First-principles data

According to r2SCAN+rVV10, CuHfO5Sn (space group Cc) has a volume of 11.9 A^3/atom.
At the r2SCAN meta-GGA level, Cu2Mg2O5Zn (space group C2/m) shows a volume of 9.7 A^3/atom.
According to HSE06 hybrid DFT, Ba2MnSi2O7I (space group P4bm) has a volume of 16.0 A^3/atom.
At the r2SCAN+U level, Cu7PtO6 (space group C2/m) shows a volume of 12.3 A^3/atom.
At the r2SCAN+rVV10 level, RuIrSe4 (space group Pmn21) shows a volume of 18.9 A^3/atom.
According to r2SCAN meta-GGA, Nb12CrGa5C6 (space group Cm) has a volume of 14.4 A^3/atom.
At the r2SCAN meta-GGA level, Cr2InTi (space group P42/mmc) (no spin) shows a volume of 15.1 A^3/atom.
At the r2SCAN+rVV10 level, RhTe4Zr (space group P2/c) shows a volume of 27.6 A^3/atom.
According to r2SCAN+rVV10, Ag2MoPtTe6 (space group P21/c) has a volume of 26.5 A^3/atom.
According to r2SCAN meta-GGA, AlDy2O5Rb (space group P2) has a volume of 15.2 A^3/atom.
At the r2SCAN+U+rVV10 level, O4SbSeV (space group P4/nmm) shows a volume of 15.3 A^3/atom.
At the r2SCAN meta-GGA level, C2La2Rh3 (space group Cm) shows a volume of 18.0 A^3/atom.
According to r2SCAN meta-GGA, CoGaGe2 (space group R-3m) has a volume of 16.1 A^3/atom.
According to r2SCAN meta-GGA, H4K2Pd (space group I4/mmm) has a volume of 18.5 A^3/atom.
At the r2SCAN+rVV10 level, AlBi2O5 (space group P1) shows a volume of 12.9 A^3/atom.
At the r2SCAN meta-GGA level, BClK4N2 (space group P21) shows a volume of 23.3 A^3/atom.
At the r2SCAN meta-GGA level, Zr2NbGe2 (space group P4/mbm) shows a volume of 18.5 A^3/atom.
According to r2SCAN+U, F7Ni2Y (space group P21/c) has a volume of 11.7 A^3/atom.
As measured, AsCuMg (P4/nmm) has a volume of 16.31 Å³/atom (diffraction). According to r2SCAN meta-GGA, AsCuMg (space group P4/nmm) has a volume of 16.4 A^3/atom.
According to r2SCAN meta-GGA, Co8Mn4Si3Ti (space group Pm-3m) has a volume of 11.2 A^3/atom.
At the r2SCAN meta-GGA level, H3LaO6Sr2Ti3 (space group P63/mmc) shows a volume of 12.3 A^3/atom.
According to r2SCAN+rVV10, AlBiSn2 (space group Pmm2) has a volume of 26.6 A^3/atom.
According to r2SCAN+rVV10, O5TiW (space group P21/c) has a volume of 11.1 A^3/atom.
At the r2SCAN meta-GGA level, AuOSc (space group R-3m) shows a volume of 15.7 A^3/atom.